Formula  Space group  System  Method  Remark  Result  experimental value
Rb2GeSe3  C2/m  substitutional iodine on the selenium site (site 1 of 3), x_I = 16.7%  optB88-vdW  doubtful  total spin magnetic moment of the cell 0.475 μB; highest spin magnetic moment among all atomic sites 0.108 μB  -
InGaMgO4  R3m  (11-20) surface, 6.7 Å film  LDA  -  EA 4.53 eV  -
ZnSiN2  P3m1  -  PBE  -  calculated band gap 0.64 eV  -
Ga4InP3As2  Cm  -  LDA  -  hole effective mass (harmonic mean over directions) 0.115 m_0  -
BP  P6_3/mmc  two-dimensional structure, 2 layers thick  rev-vdW-DF2  -  EA 4.93 eV  -
Pb2O3  P2_1/c  (010) surface plane, 8.6 Å thick  LDA  doubtful: it includes the strain energy of another functional's geometry  surface energy 0.96 J m⁻²  -
ordered Ga0.75Al0.25As  Cm  -  LDA  -  lattice parameter a 14.78 Å; b-axis lattice constant 3.975 Å; c-axis lattice parameter 6.871 Å; crystal density 4.981 g/cm³; average distance from each atom to its closest neighbor 2.435 Å; β (conventional cell) 117.7 °  -
ordered PbS0.8Te0.2  R-3m  -  PET-OMat-S (machine-learned potential)  -  enthalpy of formation -0.51 eV atom⁻¹  -
AlB2N3  I-4m2  (100) surface plane, 6.8 Å thick  PBEsol  -  surface energy 2.29 J m⁻²  -
WSiC2  P3m1  substitutional aluminum on the silicon site (site 2 of 2), sublattice concentration 1/8  PET-MAD-S 1.6 (machine-learned potential)  -  energy of substitution 0.50 eV  -
GaBi2SbTe6  Cm  -  LDA  -  calculated band gap 0.00 eV  -
Sn  Ia-3  -  r2SCAN  -  density of states N(E) averaged over approximately EF ± 0.4 eV 0.240 states/eV per atom  -
half-Heusler TiPdSn  F-43m  -  r2SCANh  -  calculated band gap 0.97 eV  -
VTaO5  Pmn2_1  -  PET-MAD-S 1.6 (machine-learned potential)  -  volume 13.0 Å3/atom  VTaO5 (Pnma): volume 16.19 Å³/atom (diffraction)
GaInSb2  P3m1  (11-20) surface, 6.6 Å film  PBE  doubtful: it includes the strain energy of another functional's geometry  surface energy 0.29 J m⁻²  -
AlAgRbKF6  F-43m  neutral fluorine vacancy, 40 atoms per supercell  PBEsol  -  average nearest-neighbor outward relaxation at the defect site -0.081 Å; maximum atomic displacement in the host lattice 0.976 Å  -